1. B12P6As3Bi2Sb [#6]: PET-OMAD-S (machine-learned potential) mean atomic volume 13.7 Å^3/atom
2. TaWS4 [#8]: optB88-vdW mean atomic volume 18.9 Å^3/atom
3. cubic rubidium magnesium fluoride: SevenNet-0 (machine-learned potential) mean atomic volume 14.1 Å^3/atom
4. La3YAl4O12 [#229]: DFT-PBEsol mean atomic volume 10.5 Å^3/atom
5. In2GaAs3 [#22]: DFT-PBE mean atomic volume 27.6 Å^3/atom
6. silicon (Si): SCAN mean atomic volume 20.1 Å^3/atom [observed: volume 20.02 Å³/atom (diffraction)]
7. Cd2PCl [#160]: DFT-PBEsol mean atomic volume 27.0 Å^3/atom
8. Ti2Sn2MoSe10 [#5]: rev-vdW-DF2 mean atomic volume 23.3 Å^3/atom
9. lithium bismuthate (LiBiO3) [#167]: PBEsol+D3 mean atomic volume 12.2 Å^3/atom
10. Sc3Y2N5 [#139]: PET-OMat-S (machine-learned potential) mean atomic volume 12.9 Å^3/atom
11. Au3AgIn [#156]: PET-MAD-S 1.6 (machine-learned potential) mean atomic volume 20.6 Å^3/atom
12. Pt3PdSi4 [#11]: SevenNet-0 (machine-learned potential) mean atomic volume 15.3 Å^3/atom
13. germanium (Ge): DFT-PBEsol mean atomic volume 23.0 Å^3/atom [observed: volume 22.63 Å³/atom (298 K, diffraction)]
14. InBNSb [R3m]: DFT-PBEsol mean atomic volume 17.1 Å^3/atom
15. β-vanadium pentoxide: PET-MAD-S 1.6+D3(BJ) (machine-learned potential) mean atomic volume 11.2 Å^3/atom [observed: V2O5 (Pmmn): volume 12.80 Å³/atom (292 K, diffraction)]
16. V6BiSb3 [#160]: DFT (LDA) mean atomic volume 17.3 Å^3/atom